| Formula | Space group | Case | Theory | Remark | Result | experimental value |
|---|---|---|---|---|---|---|
| Be2SnGeP4 | I-4, No. 82 | (1 1 6) slab | r2SCAN | - | surface energy σ 1.13 J/m^2 | - |
| chalcopyrite AgGaTe2 | - | - | r2SCAN | - | volume per atom 30.7 Å³/atom | volume = 29.51 Å³/atom (diffraction) |
| Th4GeAs3 | Pm-3m, No. 221 | - | r2SCAN+rVV10 | - | ρ_calc 9.36 g/cc; E_compound − E_competing phases -3 meV/atom; cohesive energy (E_coh) 6.25 eV/atom; N(EF) 0.50 per eV per atom | - |
| Sn2(PO4)2(SO4) | Cc, No. 9 | - | r2SCANh | - | theoretical VBM–CBM gap 5.18 eV | - |
| Sc4C3 | I-43d | - | HSE06 | - | theoretical VBM–CBM gap 1.01 eV | - |
| BiSc3S6 | P21/m, No. 11 | - | AMSET without the carriers' screening of phonons (r2SCAN's bands fitted to HSE06's, with spin-orbit coupling) | - | AMSET-calculated electron mobility μe at 900 K 1 cm²/(V s); (S²σ)_max (n-type, T = 900 K, AMSET) 1.0 μW/(cm K²); n-type Seebeck coefficient S (10¹⁹ cm⁻³, 900 K, AMSET) -479 μV K⁻¹; ZT at optimal n-type doping (T = 900 K, assumed κL) 0.09; second-best-axis μn at 900 K computed with AMSET 0.0 cm²/(V s); 1/τ_POP (electrons, pure crystal, 900 K) 699.9 per ps | - |
| Ca5Cd2 | Ibam, No. 72 | - | r2SCAN, from the optical spectrum | - | plasma frequency of the Drude term 2.62 eV | - |
| Sc4In2O9 | P-3c1 | - | PBE0 | - | E_f -3.01 eV/atom | - |
| rock-salt ScSb | - | - | G₀W₀@HSE06 with spin-orbit coupling | - | signed inversion gap at the G0W0 level (negative when bands are inverted) -0.06 eV; G₀W₀ margin of the topological class 0.01 eV | - |
| BiMg2FeO6 | R3, No. 146 | - | r2SCAN+U | - | ρ_calc 6.11 g/cc; E_compound − E_competing phases 21 meV/atom | - |
| fluorite ThO2 | - | - | HSE06 | - | clamped-ion dielectric permittivity ε(∞) 4.28; frequency of the lowest-lying optic mode at the zone centre 271 1/cm; ω_max(Γ) with LO–TO splitting 589 1/cm | electronic permittivity = 4.3 (square of refractive index above lattice frequencies) |
| chalcopyrite LiGaTe2 | I-42d | - | Boltzmann equation in r2SCAN | - | relative coherence contribution to the lattice thermal conductivity at room temperature (BTE, r2SCAN) 1.30 %; lattice thermal conductivity anisotropy ratio κ_max/κ_min at room temperature (BTE, r2SCAN) 1.41; r2SCAN phonon thermal conductivity κph in the direction of poorest heat conduction at room temperature 5.75 W/m-K; average phonon broadening relative to mode frequency at room temperature from the BTE with the r2SCAN functional 1.07 %; r2SCAN BTE lattice thermal conductivity at room temperature, averaged over x, y and z 6.54 W/m-K | - |
| Fe3Co4Al | P4/mmm, No. 123 | - | phonons alone in PBEsol, with the spins held in order, at 300 K | - | electron mean free path due to electron-phonon scattering at room temperature 32.6 nm; electron-phonon resistivity ρe-ph at room temperature 4.33 μΩ·cm | - |
| Ca4MnO5 | C2/m, No. 12 | temperature: 300 | HSE06 | - | 4-phonon scattering normalised by total scattering for heat-transporting modes at room temperature (phonon Boltzmann equation, HSE06 hybrid DFT) 19.5 %; phonon mean-free-path at a normalised accumulated thermal conductivity of 0.5 at room temperature (Peierls–Boltzmann equation, HSE06) 13.4 nm | - |
| Al2TcCl6 | Fm-3m, No. 225 | - | r2SCAN | - | ρ_calc 2.64 g/cc; E_compound − E_competing phases 862 meV/atom; cohesive energy (E_coh) 3.08 eV/atom | - |
| LaZnPO | P4/nmm | - | the Bethe-Salpeter equation for an X-ray absorption spectrum (on r2SCAN's bands) | - | BSE absorption cross-section at the first P K-edge peak 0.23 Mb | - |
| Ti4N3 | Pm-3m, No. 221 | - | PBEsol, Reuss's bound at 300 K | - | Reuss lower bound on the bulk modulus at room temperature from GGA-PBEsol 249.2 GPa | - |
| PbZrO4 | I41/a, No. 88 | - | perturbation theory (r2SCAN) | - | ε∞ (AMSET input) 6.1 | - |
| CuBS2 | I-42d | - | the Wannier-Mott model (on r2SCAN's masses and permittivity) | by the Wannier-Mott model | theoretical binding energy of the exciton associated with the optical gap 0.06 eV | - |
| Mg3Te2Se | Cc, No. 9 | - | at 0 K, r2SCAN+rVV10 | - | largest component of the clamped Pockels tensor 0.99 pm/V; constant-strain EO figure of merit n³r in the most favorable direction 10.4 pm/V; maximum clamped n³r/ε (ε along the applied field) 1.46 pm/V | - |
| Sc2Zn3Ga3 | Pmmm, No. 47 | - | anisotropic Eliashberg theory in r2SCAN | - | Tc within anisotropic Migdal-Eliashberg theory at the r2SCAN level 0.1 K | - |
| Cr2P4O13 | P21/c | (11-1) surface | r2SCAN+U | - | surface energy σ 0.83 J/m^2 | - |
| Cu2ZrAl | P4/mmm | - | r2SCAN | - | volume per atom 15.0 Å³/atom | - |
| Ba4Lu6O13 | Iba2, No. 45 | - | r2SCAN | - | hydrostatic charge constant (dh) 3.5 pC/N; minimum principal converse piezoelectric coefficient d with the field along the polar axis -0.1 pC/N; largest shear component of the piezoelectric tensor dij 3.3 pC/N; largest squared coupling factor of the thickness-shear mode 0.3 %; clamped-film sensing figure of merit 2.9 GV/m | - |
| α-Zn3(PO4)2 | C2/c, No. 15 | temperature: 300 | Boltzmann equation in the hybrid HSE06 | - | average κL at room temperature (HSE06, BTE) 3.35 W/m-K; min. principal κL (300 K, BTE, HSE06) 2.56 W/m-K; highest-to-lowest directional ratio of lattice thermal conductivity κl at room temperature obtained by solving the BTE with HSE06 1.49; mean ratio of phonon linewidth to phonon frequency at room temperature from the Boltzmann equation with HSE06 force constants 2.45 %; relative coherence contribution to the lattice thermal conductivity at room temperature (BTE, HSE06) 8.27 % | - |
| Sr2Pd5Sb3 | Ibam | (021) surface | r2SCAN | - | work function φ 3.96 eV | - |
| SrSn3Te4 | R-3m, No. 166 | - | r2SCAN+rVV10 | - | theoretical Kane energy at the minimum direct band gap 0.46 eV | - |
| Cs2N2F | C2/m, No. 12 | (1 0 -1) slab | r2SCAN | - | surface energy σ 0.13 J/m^2 | - |
| SrCaGe | Pnma, No. 62 | - | r2SCAN | - | BTE-calculated LTC along the a axis at room temperature using r2SCAN 1.71 W/m-K; lattice contribution to the thermal conductivity along b at room temperature (Boltzmann transport, r2SCAN meta-GGA) 1.89 W/m-K; lattice thermal conductivity along [001] at room temperature obtained by solving the BTE with r2SCAN force constants 1.88 W/m-K; κ-weighted median phonon MFP (r2SCAN, BTE, 300 K) 17.9 nm; mean κ_lat at room temperature with no phonon–isotope scattering (r2SCAN phonon BTE) 1.86 W/m-K; τ_4ph⁻¹/τ_tot⁻¹ for heat-carrying modes (r2SCAN-BTE, T = 300 K) 9.9 % | - |
| Li3RuO4 | P2/c | (011) surface | r2SCAN | - | surface energy σ 1.07 J/m^2 | - |
| BaZnSbH | P4/nmm, No. 129 | - | r2SCAN+rVV10 | - | shear modulus μ 16 GPa; modulus of elasticity 42 GPa | - |
| Ca3Ti2O7 | Cmcm | - | HSE06 | - | theoretical minimum direct energy gap 3.81 eV | Ca3Ti2O7 (Cmc21): band gap = 3.94 eV (single crystal, 300 K, optical absorption) |